First-principles data

| crystal | space group | system | experiment | method | remark | result |
|---|---|---|---|---|---|---|
| Os$_3$IrB$_4$ | Pmm2, no. 25 | - | - | r2SCAN meta-GGA | - | volume 10 Å³/atom |
| NdMgSn | Pnma | - | - | r2SCAN meta-GGA | - | formation energy per atom -0.7 eV/atom |
| TON-SiO$_2$ (0 –CF$_2$– linkers) | - | - | - | Our DFT code (PBE-D3) | - | volumetric elastic modulus 22.3 GPa; ε$_s$ 3.62; energy released on binding H$_2$O 32.9 kJ mol⁻¹ |
| BaPdSi3 | I4mm | - | - | DFT (PBE) | - | net spin moment 0.0 μB/atom |
| PtHg$_2$ | P4/mmm, no. 123 | - | - | DFT (PBE) | - | theoretical VBM–CBM gap 0.0 eV |
| Na$_3$VO$_4$ | Pmn2$_1$, no. 31 | - | - | r2SCAN meta-GGA | - | self-trapping energy of the electron polaron 0.92 eV; electron polaron level below the CBM 1.98 eV |
| Cu-[Al]-CHA zeolite with 0 Ge | - | - | - | Our DFT code (PBE-D3) | - | energy released on binding CO$_2$ 37.4 kJ mol⁻¹; D$_{calc}$ 1.60 g/cm³; maximum diameter of a sphere that can diffuse through 3.2 Å |
| Cl4 Cs2 I2 Pd1 | I4/mmm | - | - | r²SCAN+rVV10 | - | formation energy per atom -1.4 eV/atom |
| ScTaN$_2$ | P6$_3$/mmc, no. 194 | - | - | r2SCAN meta-GGA | - | modulus of elasticity in shear 211 GPa; elastic modulus 511 GPa |
| Al/As/2-layer AlP/GaP(110) heterostructure | - | - | - | Our DFT code (r²SCAN) | - | electron Schottky barrier 1.36 eV |
| Ba$_2$LaPt$_2$ | P$\bar{3}$m1, no. 164 | - | - | DFT-LDA | - | net spin moment 0.0 μB/atom |
| PbCdF$_4$ | I4$_1$/amd, no. 141 | - | - | r2SCAN meta-GGA | - | volume 15 Å³/atom |
| WS$_2$:Nb ([Nb] = 10^20.4 cm⁻³, growth temperature 950 °C, anion share 0.85) | - | - | - | VASP (PBEsol) | - | log₁₀(p/cm⁻³) 20.40; acceptor transition level relative to the VBM 0.110 eV; chemical potential excess over saturation -0.327 eV |
| c-BN with 10^18.6 cm⁻³ of Be incorporated during growth (1700 °C, anion share 1, 10^−0.5 bar hydrogen) and a subsequent anneal at 700 °C | - | - | - | HSE06 (33% exact exchange in cubic BN) defect energies in mass action | hydrogen from H2 or its compound with the anion, whichever gives it the lower chemical potential | log₁₀(p/cm⁻³) 17.30; chemical potential excess over saturation -0.0495 eV |
| N$_2$/LiF(001) (Na site, ε = +2%) | - | - | - | CCSD(T) embedded in MP2 and periodic PBE-D3 | - | binding energy E$_{bind}$ 0.102 eV |
| chalcopyrite AgGaTe$_2$ | - | - | band gap = 1.35 eV (chalcopyrite) | HSE06 hybrid DFT | - | theoretical VBM–CBM gap 1.2 eV |
| fluorite-type CoSi2 | Fm-3m | (331) surface, no spin | CoSi2 (Fm-3m): work function = 4.62 eV (polycrystal) | DFT (PBE) | - | E$_{vac}$ − E$_F$ 4.9 eV |
| antiperovskite Y$_3$SnC | - | (100)-oriented surface | - | RPBE | on the Y2C side of (100), nearest to C and Y | RPBE activation energy for N$_2$ dissociation from the gas phase 0.14 eV |
| Th$_2$PtCu$_3$Sn$_4$ | P$\bar{4}$m2, no. 115 | - | - | DFT (PBE) | - | volume 22 Å³/atom |
| Li$_2$ZnS$_2$ | P3m1, no. 156 | - | - | r2SCAN meta-GGA | - | volume 17 Å³/atom |
| GaSe:Zn ([Zn] = 10^16 cm⁻³, growth temperature 450 °C, anion share 0.9) | - | - | - | HSE06 defect energies in mass-action equilibrium | an upper limit | log10 of the compensating charge concentration in cm⁻³ 12 |
| ZnTaAsO6 | P312 | - | - | NEVPT2 | - | position of the ³T_2(³F) band of Ni²⁺ 0.68 eV; d–d excitation energy to the ³T_1(F) state of nickel(II) 1.17 eV; Ni²⁺ ³A_2 → ³T_1(P) transition energy 2.91 eV |
| magnesium-doped GaAs containing 30 mol% GaP, with a dopant concentration of 10^19.24 cm⁻³, after growth in 10^−2 bar of hydrogen at 1000 °C and anion share 0.8 followed by annealing at 500 °C | - | - | - | HSE (33% exact exchange) with charged-cell correction | - | acceptor transition level relative to the VBM 0.0264 eV |
| NaLuTe$_2$ | P$\bar{3}$m1, no. 164 | - | - | HSE06 hybrid DFT | - | theoretical minimum direct energy gap 2.89 eV |
| L21 Pd$_2$HfIn | - | - | - | r2SCAN meta-GGA | - | D$_{calc}$ 11.99 g/cm³; atomisation energy per atom 4.97 eV/atom; N(E$_F$) 0.546 per eV per atom |
| NdIr$_4$B$_4$ | P4$_2$/n, no. 86 | - | volume = 12.81 Å³/atom (diffraction) | r2SCAN meta-GGA | - | volume 13 Å³/atom |
| 4H-SiC co-doped with Al (10^17.6 cm⁻³) and Ge (10^19.8 cm⁻³) and grown at 1400 °C with an anion share of 1 | - | - | - | HSE06 defect energies in mass action | an upper limit | log10 of the compensating charge concentration in cm⁻³ 12 |
| BaCuSi | P6$_3$/mmc, no. 194 | (10$\bar{1}$3)-oriented surface | - | DFT (PBE) | - | surface energy γ 0.7 J/m^2 |
| fluorite-type HgF$_2$ | - | - | - | r2SCAN meta-GGA | - | modulus of elasticity in shear 19 GPa; elastic modulus 53 GPa |
| B2 Ir3 Pr1 | P6/mmm | - | volume = 13.60 Å³/atom (diffraction) | r2SCAN meta-GGA | - | volume 14 Å³/atom |
| Na$_3$Al$_3$(PO$_4$)$_4$ | C2/c, no. 15 | - | - | r2SCAN meta-GGA | - | volume 12 Å³/atom |
| defect structure 500890 in 4H-SiC (Δn_Cl = +3, Δn_Si = +1, q = +2) | - | - | - | Our DFT code (PBEsol) | - | energy difference ΔE with respect to the starting configuration 1.93 eV |